Computed values

Task: estimate the DFT (PBEsol) result for Cs2 O4 Te1 in I4/mmm, #139.
Answer: formation energy -1.42 eV/atom

Q: What does DFT (LDA) give for Pt3 Re1 Sc2 Si4 in P$\bar{4}$m2, #115?
A: The density of states within about 0.2 eV of the Fermi level is 0.437 states/eV per atom.

Q: What does HSE03 give for Ag2CdSiS3Te in Cm (+2.4% biaxial strain in the (001) plane)?
A: The calculated smallest direct gap is 1.430 eV.

Task: estimate the DFT (PBEsol) result for 2H-LiTaS$_2$ (-0.5% uniaxial strain along [1-100]).
Answer: calculated smallest direct gap 1.670 eV

Task: estimate the rev-vdW-DF2 result for Ge1 Pd1 Te4 in P2/m, #10.
Answer: density of states within about 0.2 eV of the Fermi level 0.550 states/eV per atom

Q: What does AM05 give for Ba1 Cs2 O2 in P$\bar{1}$, #2?
A: The calculated band gap is 1.28 eV.

Q: What does DFT (PBEsol) give for α-AgGaO$_2$?
A: The calculated smallest direct gap is 1.840 eV.
In the lab, AgGaO2 (Pna21) shows a band gap of 2.2 eV (powder).

Q: What does DFT (LDA) give for Kr in P6$_3$/mmc, #194?
A: The median energy of the optical transitions is 12.07 eV.

Q: What does DFT (LDA) give for C16H8F6O6S2 in P-1 (at 0.5 GPa) (remark: doubtful)?
A: The electron effective mass is 3.03 m_e.

Task: estimate the hybrid DFT (HSE06) result for Hf2CoCu3Al2 in P3m1 (+1.6% uniaxial strain along [11-20]).
Answer: calculated band gap 0.00 eV

Q: What does PET-MAD-S 1.6 (machine-learned potential) give for Al2 As5 In3 in R$\bar{3}$m, #166?
A: The volume is 21.0 Å³/atom.

Q: What does PET-OMat-S (machine-learned potential) give for Bi1 Pt16 Zr1 in C2/m, #12 (remark: without LO-TO splitting)?
A: The highest zone-center phonon is 186 cm-1.

Q: What does hybrid DFT (HSE06) give for Fe2 Ge2 La1 Ti1 in P$\bar{3}$m1, #164?
A: The density of states within about 0.2 eV of the Fermi level is 0.344 states/eV per atom.

Task: estimate the PET-OMat-S (machine-learned potential) result for P8 Sc3 Ti5 in R$\bar{3}$m, #166.
Answer: elastic constant C44 90.71 GPa, Poisson's ratio (Hill average) 0.266, longitudinal speed of sound in a polycrystal 7.234 km/s, transverse speed of sound in a polycrystal 4.088 km/s and elastic Debye temperature 530.6 K

Task: estimate the rVV10 result for C$_{18}$H$_{10}$Cl$_2$ in P$\bar{1}$, #2 (at 3 GPa).
Answer: calculated band gap 0.88 eV

Task: estimate the hybrid DFT (HSE06) result for Nb2V2C3 in C2/m.
Answer: density of states within about 0.2 eV of the Fermi level 0.366 states/eV per atom, shear modulus (Hill average) 155.7 GPa, Young's modulus (Hill average) 387.0 GPa, Poisson's ratio (Hill average) 0.243, longitudinal speed of sound in a polycrystal 8.167 km/s and transverse speed of sound in a polycrystal 4.760 km/s

Q: What does DFT (r2SCAN) give for FeIn2SnO6 in R-3 (spins alternating (10-11) planes)?
A: The largest spin moment on one atom is 3.599 μB.

Q: What does HSE06+BSE give for Sr2SeI2 in P-3m1 (on the lattice of Sr2TeI2)?
A: The reflectance at 589 nm is 14.56 % and the refractive index at 589 nm is 2.234.

Task: estimate the HISS+SOC result for Mg1 O8 Pd4 in R$\bar{3}$m, #166 (remark: doubtful).
Answer: calculated smallest direct gap 2.123 eV

Q: What does vdW-DF-cx give for NaS in Cmce?
A: The electron effective mass is 0.63 m_e.

Q: What does DFT (r2SCAN) give for Ag1 Cu1 Mg1 Zn6 in Cm, #8 (-0.75% biaxial strain in the (010) plane)?
A: The density of states within about 0.2 eV of the Fermi level is 0.233 states/eV per atom, the energy relative to the unstrained cell is 0.699 meV/atom and the mean in-plane stress, positive in tension is -0.965 GPa.

Task: estimate the SevenNet-l3i5 (machine-learned potential) result for C1 In1 Nb1 Ta1 in P$\bar{3}$m1, #164.
Answer: volume 16.0 Å³/atom

Q: What does DFT (PBEsol) give for Bi3 Sb2 Se1 in Immm, #71 (remark: without LO-TO splitting)?
A: The highest zone-center phonon is 121 cm-1.

Q: What does DFT (r2SCAN) give for Mo4 Ta3 in I4/mmm, #139?
A: The formation energy is -0.20 eV/atom.